With LDA, we obtain for In3P2As (P3m1) a mean atomic volume of 25.7 Å^3/atom. Calculations on rhombohedral Ni2HfTiO6 (R3) with r²SCAN yield a mean atomic volume of 10.6 Å^3/atom. Calculations on tetragonal NdRh2Si2 (I4/mmm) with PBEsol yield a mean atomic volume of 16.6 Å^3/atom. When it is measured, the volume is 16.48 Å³/atom (diffraction). Calculations on tetragonal ZrNbO4 (P-4m2) with RPBE yield a mean atomic volume of 11.5 Å^3/atom. With MACE-MPA-0 (machine-learned potential), we obtain for Ni2Ge (Pnma) a mean atomic volume of 11.9 Å^3/atom. With PET-OMat-S (machine-learned potential), we obtain for SiC7 (P-43m) a mean atomic volume of 6.9 Å^3/atom. With SevenNet-l3i5 (machine-learned potential), we obtain for FeCo2Ni (P4/mmm) a mean atomic volume of 10.3 Å^3/atom. With PET-OMat-S (machine-learned potential), we obtain for FeGa2F9 (P-3m1) a mean atomic volume of 14.3 Å^3/atom. With PBEsol, we obtain for monoclinic HfTi2VO8 (P2/m) a mean atomic volume of 10.7 Å^3/atom. Calculations on monoclinic Ti2Sn3S10 (C2/m) with MACE-MPA-0+D3(BJ) (machine-learned potential) yield a mean atomic volume of 20.6 Å^3/atom. Calculations on monoclinic SiO2 (P2_1) with PBEsol yield a mean atomic volume of 15.3 Å^3/atom. In the lab, SiO2 (P3121) shows a volume of 12.58 Å³/atom (diffraction). With PBE, we obtain for rock-salt PbTe (Fm-3m) a mean atomic volume of 35.2 Å^3/atom. When it is measured, the volume is 29.18 Å³/atom (diffraction). With PBEsol, we obtain for AuAsTe2 (P3m1) a mean atomic volume of 30.5 Å^3/atom. Calculations on monoclinic SnGeSeTe (Pm) with LDA yield a mean atomic volume of 26.2 Å^3/atom. With PET-MAD-S 1.6 (machine-learned potential), we obtain for trigonal Li2SnN2 (P-3m1) a mean atomic volume of 9.9 Å^3/atom. With PBEsol, we obtain for trigonal Fe3Co3NiPd2 (P31m) a mean atomic volume of 11.8 Å^3/atom.